1. ZnNa₂SiS₄ [I-4]: r2SCAN+rVV10 mean atomic volume 22 A^3/atom
2. Heusler Pd₂LiSi: r2SCAN meta-GGA mean atomic volume 13 A^3/atom
3. iridium ditelluride (IrTe₂) [P-3m1]: r2SCAN+rVV10 mean atomic volume 24 A^3/atom; vs observed: IrTe2 (C2): volume = 23.77 Å³/atom (100 K, diffraction)
4. ZnF2 [Pa-3]: r2SCAN meta-GGA mean atomic volume 11 A^3/atom; vs observed: ZnF2 (P42/mnm): volume = 11.56 Å³/atom (diffraction)
5. La2O2(CO3) [Cmcm]: DFT (PBE) mean atomic volume 15 A^3/atom
6. lithium gold chloride LiAuCl₂ [R-3m]: r2SCANh mean atomic volume 21 A^3/atom
7. cobalt zinc germanide CoZnGe [Cmce]: r2SCAN meta-GGA mean atomic volume 14 A^3/atom
8. lanthanum copper gallium oxide La₂CuGaO₆ [C2/m]: r2SCAN meta-GGA mean atomic volume 12 A^3/atom